Formula	Space group	Case	observed	Theory	Remark	Result
Mn3Fe2TiO8	C2/m	-	-	r2SCAN	-	largest on-site spin moment 4.460 μ_B
ordered Mg0.8Cd0.2O	Immm	under an applied pressure of 4 GPa	-	PBEsol	-	average electron effective mass 0.33 mₑ
36R-ZnS	-	-	ZnS (8-layer polytype, P63mc): volume = 19.71 Å³/atom (diffraction)	r2SCAN	-	mean atomic volume 20 Å³ per atom
Nb3Mo3CoAg	R3	+1.5% biaxial strain in the (0001) plane	-	PBEsol	-	net spin moment 0.2 μB/atom
PbCl2	-	2D slab	-	PET-OMat-S (machine-learned potential)	without LO-TO splitting	highest Γ-point phonon frequency 174 cm⁻¹
wurtzite MgO	P63mc	-	MgO (Fm-3m): band gap = 7.83 eV	PBEsol	-	computed smallest direct gap 3.359 eV
Ba	Im-3m	-	Poisson's ratio = 0.276 (bcc (A2))	WC	-	νH 0.221
Mg2MoAs2F	P-6m2	-	-	PET-MAD-S 1.6 (machine-learned potential)	-	E_f -1.0 eV/atom
α-Al	-	-	-	PBE	-	density of states within about 0.2 eV of the Fermi energy 0.375 states/eV per atom; mean Fermi velocity ⟨vF⟩ 14.73 10⁵ m/s
Co3Pd5Ni2	P3m1	-1.5% uniaxial strain parallel to [11-20]	-	SevenNet-l3i5 (machine-learned potential)	-	total energy per atom referenced to zero strain 1.741 meV atom⁻¹; tension-positive uniaxial stress -2.892 GPa
NbAs	I41md	+3.6% uniaxial strain parallel to [001]	unstrained NbAs (I41md): band gap = 0 eV (a metal, no gap)	PBEsol	-	computed Eg 0.0 eV
PtNiAl3	P3m1	-	-	MACE-MPA-0 (machine-learned potential)	-	G_VRH 75.24 GPa; aggregate Young's modulus Y (VRH) 192.9 GPa; elastic tensor component C11 226.9 GPa; elastic tensor component C12 95.38 GPa; elastic tensor component C13 97.33 GPa; elastic tensor component C33 304.1 GPa
Au2HgSiTe4	I-42m	-	-	PBEsol	without LO-TO splitting	highest Γ-point phonon frequency 322 cm⁻¹
ordered W0.5Mo0.5O3	P4cc	-	-	PBEsol	doubtful	mh* (harmonic average over directions) 1.815 mₑ
SiGe	P3m1	at 3 GPa	-	GFN1-xTB (tight binding)	-	softest optical mode frequency at q = 0 (negative if unstable) 43.37 cm⁻¹
WC-type MoN	P-6m2	-	MoN (phase not stated): formation enthalpy = -17 kcal/mol	PBE	-	E_f -0.5 eV/atom